Simulation summary

According to HSE06, Ca2Pd3O5 (Cccm) has a computed direct band gap of 1.07 eV. At the an estimate of Ce³⁺'s light (r²SCAN+U ΔSCF and a learned potential's force constants) level, BaMgSiO4 (P63) shows an estimated Stokes shift of the Ce³⁺ emission of 0.15 eV and an estimated bandwidth of each component of the Ce³⁺ emission doublet at room temperature of 159 meV. According to HSE06, BaGeSiO5 (Pna21) has an average volume per atom of 16.0 Å3/atom. According to r²SCAN, with faces that a learned potential relaxed and DFT didn't, Na3SF (Im-3) has an E_form of a 5 nm particle from MLFF-relaxed slabs not re-relaxed in DFT of -1.866 eV per atom. According to RPBE, the inverse Heusler Mn2NiSn(110) surface has a ΔE_C (RPBE) of 2.09 eV, a ΔE_O (RPBE) of -0.41 eV and a RPBE adsorption energy difference E_ads(C) − E_ads(O) of 2.51 eV. According to r2SCAN, CsTa3Si6N12 (P-62m) has an average volume per atom of 13.1 Å3/atom. According to r2SCAN, TiS (P-6m2) has a formation enthalpy of -1.65 eV per atom. In the lab, TiS (P63/mmc) shows a formation enthalpy of -1.41 eV/atom (298 K). At the HSEsol level, La12OsMo11N36 (P1) shows a magnetic moment per atom of 0.00 μB per atom. According to G0W0 with spin-orbit coupling, Pb2YSbO6 (C2/c) has a computed E_gap of 4.10 eV. According to r2SCAN, a single copper impurity atom in TaW4 (I4/m) has a ΔH_sol(Cu) of 1.94 eV, a solution energy of Cu referenced to its chemical potential at saturation of 1.94 eV, a misfit volume of Cu of -2.5 Å³ and a ΔH_sol(saturation) − ΔH_sol(elemental reference) of 0.00 eV. At the r2SCAN level, TlCu3Al4O12 (Im-3) shows a formation enthalpy of -1.95 eV per atom. According to r2SCAN, RhZr2Te6 (C2/m) has a magnetic moment per atom of 0.00 μB per atom. According to r²SCAN+rVV10, Hf7Pt8Sn4Sb4 (I-4m2) has a mass density of 12.47 g/cm³, an energy relative to competing phases of 8 meV atom⁻¹ and a cohesive energy (E_coh) of 6.26 eV per atom. According to HSE06, Sr2CeZrO6 (P21/c) has a computed direct band gap of 4.36 eV and a computed band gap in the presence of spin-orbit coupling of 4.24 eV. According to r2SCAN, ordered CaMgSe0.5S1.5 (P2/c) has a hydrogenic donor binding energy of 44.0 meV, an orbit radius of a donor electron in the hydrogenic model of 10.6 Å and an effective static dielectric constant seen by a point charge of 15.5. At the r²SCAN+rVV10 level, WMoO6 (P-1) shows an average volume per atom of 12.9 Å3/atom. According to r2SCAN, La3O4 (R-3m) has a formation enthalpy of -3.43 eV per atom. According to r2SCAN, ordered Li4Sr1.5Ca1.5Si2N6 (P1) has a magnetic moment per atom of 0.00 μB per atom. According to r2SCAN, the Nd6Mg3O2N2Se6F2(1-22) surface (P-1) (remark: on (1−22), next to N and Nd) has a ΔE‡_diss from H2(g) (r²SCAN) of 0.24 eV, a dissociation barrier of adsorbed H2 (r2SCAN) of 0.39 eV, a r2SCAN transition-state energy for H2 dissociation of 0.24 eV and a r2SCAN dissociative adsorption energy of H2 (adjacent fragments) of -0.24 eV. According to r²SCAN+U, BiFeO4 (I41md) has a mass density of 7.49 g/cm³ and an energy relative to competing phases of 43 meV atom⁻¹. At the r²SCAN+rVV10 level, the Cs2Au(10-12) surface (P63/mmc) shows a surface formation energy of 0.08 J/m^2. At the evGW0 from r²SCAN level, ordered GeTe0.5Se0.5 (P63mc) shows a minimum direct band gap (evGW0) of 1.15 eV. At the HSE06 level, KNbN2 (Pna21) shows a computed E_gap of 2.93 eV. According to r2SCAN, Gd3Mg2AlSi2O12 (I41/acd) has an average volume per atom of 11.4 Å3/atom.